Crystal & Symmetry & Case & experimental value & Method & Remark & Highest-frequency Γ mode without LO–TO splitting [cm-1] \\
\hline
ordered Si$_{0.5}$Ge$_{0.5}$ & P-3m1 & (0001)-plane biaxial strain: +2.4%, cell clamped out of plane & Si0.5Ge0.5 (diamond-type random alloy, Fd-3m): highest zone-centre phonon = 490 cm⁻¹ (film, 300 K, Raman scattering) & Tersoff (force field) & without LO-TO splitting & 494 \\